Simulation summary

LiBC (#216) by r2SCAN meta-GGA → cell volume per atom 6.3 Å^3/atom
NiFe4O8 (C2/m) by r²SCAN+U → cell volume per atom 10.7 Å^3/atom
CrNbOF5 (#1) by r²SCAN+U → cell volume per atom 15.3 Å^3/atom
GeTa3Se6 (#182), without spin polarization by r2SCAN meta-GGA → cell volume per atom 22.3 Å^3/atom
Ni3S4 (#227) by DFT (PBEsol) → cell volume per atom 14.4 Å^3/atom; vs experiment: volume 16.05 Å³/atom (diffraction)
Cd2AsI2 (#14) by r²SCAN+rVV10 → cell volume per atom 30.7 Å^3/atom
ScPtAs (F-43m), no spin by r2SCAN meta-GGA → cell volume per atom 19.2 Å^3/atom
Cs2Pd (#62) by DFT (PBE) → cell volume per atom 46.4 Å^3/atom
KCuSe (#194) by HSEsol → cell volume per atom 23.6 Å^3/atom; vs experiment: volume 24.06 Å³/atom (diffraction)
CeOF (#129) by r2SCAN meta-GGA → cell volume per atom 15.6 Å^3/atom
CaNi2Si (#59) by DFT (PBE) → cell volume per atom 17.2 Å^3/atom; vs experiment: CaNi2Si (P63/mmc): volume 17.16 Å³/atom (diffraction)
KY2FeO5 (Immm) by r²SCAN+U → cell volume per atom 13.6 Å^3/atom
Rb9Ni8O17 (#8) by r²SCAN+U → cell volume per atom 20.1 Å^3/atom
KClO4 (#121) by DFT (PBE) → cell volume per atom 18.4 Å^3/atom; vs experiment: KClO4 (Pnma): volume 14.80 Å³/atom (120 K, diffraction)
BaLu2NiO5 (#71) by r²SCAN+U → cell volume per atom 13.2 Å^3/atom; vs experiment: BaLu2NiO5 (Pnma): volume 13.13 Å³/atom (diffraction)
Mn5NiRhPd (#71) by r2SCAN meta-GGA → cell volume per atom 14.1 Å^3/atom
OH2I2Cl (#5), without spin polarization by r²SCAN+D4 → cell volume per atom 23.9 Å^3/atom
LiMnP (#62) by r²SCAN+rVV10 → cell volume per atom 14.1 Å^3/atom
Tl2Ba2CaCu2O8 (#139) by r2SCAN meta-GGA → cell volume per atom 14.8 Å^3/atom; vs experiment: volume 14.52 Å³/atom (diffraction)
CuO (#139), without spin polarization by DFT (PBE) → cell volume per atom 11.9 Å^3/atom; vs experiment: CuO (C2/c): volume 10.13 Å³/atom (diffraction)
CuGe2N3 (Cmc21) by r2SCAN meta-GGA → cell volume per atom 11.2 Å^3/atom
BaSrPb (#62) by r²SCAN+rVV10 → cell volume per atom 41.5 Å^3/atom
BaAl2O(BO3)2 (#155) by r2SCAN meta-GGA → cell volume per atom 14.9 Å^3/atom
BPS3 (#148) by r²SCANh → cell volume per atom 20.2 Å^3/atom
Cs2FeF7 (Fm-3m) by PBE+U → cell volume per atom 19.7 Å^3/atom
LiCuBr4 (#2) by r²SCAN+rVV10 → cell volume per atom 24.4 Å^3/atom
Pb3Hg2S5 (Cmcm) by r2SCAN meta-GGA → cell volume per atom 26.9 Å^3/atom
Hf2WRe3 (#40) by r2SCAN meta-GGA → cell volume per atom 17.4 Å^3/atom
half-Heusler ZrCoSb by DFT (PBE) → cell volume per atom 18.9 Å^3/atom
Ti3Nb (#225) by r2SCAN meta-GGA → cell volume per atom 17.7 Å^3/atom
NiPtS2 (P42/m) by r2SCAN meta-GGA → cell volume per atom 15.8 Å^3/atom
BaZr2SnSe6 (#11) by HSE06+D3 → cell volume per atom 25.0 Å^3/atom